Calculated properties

r²SCAN predicts that LaBi2O4Cl (space group P4/mmm) (+0.5% biaxial strain in the (001) plane) has a lattice parameter a of 3.976 Å, a unit-cell edge length c of 9.109 Å, a density of 7.570 g/cm3, an average nearest-neighbor distance of 2.433 Å, a minimum distance from Cl to its nearest neighbors of 3.437 Å and a longest Cl–X distance (X = first-shell neighbor) of 3.976 Å. Experiment gives unstrained LaBi2O4Cl (P4/mmm) a = 3.955, c = 9.127 Å (X-ray and neutron powder diffraction).
r²SCAN gives MgHCl (space group P63/mmc) a lattice parameter a of 4.374 Å, a unit-cell edge length c of 7.087 Å, a density of 1.718 g/cm3, an average nearest-neighbor distance of 2.023 Å, a minimum distance from H to its nearest neighbors of 1.772 Å and a longest H–X distance (X = first-shell neighbor) of 1.772 Å.
r²SCAN gives Ag7Cu (space group R-3m) (-2% (0001) biaxial strain) a lattice parameter a of 2.827 Å, a unit-cell edge length c of 56.46 Å, a density of 10.44 g/cm3, an average nearest-neighbor distance of 2.776 Å, a minimum distance from Cu to its nearest neighbors of 2.692 Å and a longest Cu–X distance (X = first-shell neighbor) of 2.827 Å.
r2SCAN+D3(BJ) predicts that LuHBrI (space group P3m1) has a lattice parameter a of 3.820 Å, a unit-cell edge length c of 29.39 Å, a density of 6.846 g/cm3 and an average nearest-neighbor distance of 2.581 Å.
r2SCAN+D3(BJ) gives VSnPt2S8 (space group P3m1) a lattice parameter a of 3.527 Å, a unit-cell edge length c of 21.64 Å, a density of 5.813 g/cm3 and an average nearest-neighbor distance of 2.428 Å.
r²SCAN gives HfWCSi (space group R3m) (at a pressure of 10 GPa) a lattice parameter a of 3.193 Å, a unit-cell edge length c of 18.49 Å, a density of 12.28 g/cm3, an average nearest-neighbor distance of 2.263 Å, a minimum distance from Hf to its nearest neighbors of 2.221 Å and a longest Hf–X distance (X = first-shell neighbor) of 2.221 Å.
r²SCAN predicts that W3MoGe2Si6 (space group Pm) (+1% uniaxial strain along [010]) has a lattice parameter a of 4.557 Å, a cell parameter along the b axis of 4.627 Å, a unit-cell edge length c of 7.923 Å, a density of 9.553 g/cm3, an average nearest-neighbor distance of 2.588 Å and a minimum distance from Mo to its nearest neighbors of 2.595 Å.
PBEsol predicts that USn3 (space group P4/mmm) (+3% biaxial strain in the (110) plane) has a lattice parameter a of 4.592 Å, a unit-cell edge length c of 4.678 Å, a density of 10.01 g/cm3, an average nearest-neighbor distance of 3.171 Å, a minimum distance from Sn to its nearest neighbors of 3.171 Å and a longest Sn–X distance (X = first-shell neighbor) of 3.321 Å. Experiment gives unstrained USn3 (Pm-3m) a density of 10 g/cm³ (X-ray diffraction).
r²SCAN predicts that cubic LaFeO3 (space group Pm-3m) has a lattice parameter a of 3.892 Å, a density of 6.837 g/cm3 and an average nearest-neighbor distance of 2.107 Å. As measured, LaFeO3 (orthorhombic perovskite, Pbnm, Pnma) has a density of 6.705 g/cm³ (powder, XRD Rietveld refinement).
r²SCAN gives gamma-MoC a lattice parameter a of 2.911 Å, a unit-cell edge length c of 2.818 Å, a density of 8.671 g/cm3, an average nearest-neighbor distance of 2.193 Å, a minimum distance from C to its nearest neighbors of 2.193 Å and a longest C–X distance (X = first-shell neighbor) of 2.193 Å. Experiment gives it a = 2.9 Å (γ, hexagonal) and a density of 8.65 g/cm³ (γ, hexagonal).
r²SCAN gives NbRu4Al3 (space group P4/mmm) a lattice parameter a of 4.285 Å, a unit-cell edge length c of 6.057 Å, a density of 8.631 g/cm3 and an average nearest-neighbor distance of 2.613 Å.
PBEsol predicts that FeCo3Pd3 (space group Imm2) (at a pressure of 8 GPa) has a lattice parameter a of 2.610 Å, a cell parameter along the b axis of 3.503 Å, a unit-cell edge length c of 18.48 Å, a density of 10.85 g/cm3, an average nearest-neighbor distance of 2.462 Å and a minimum distance from Co to its nearest neighbors of 2.330 Å.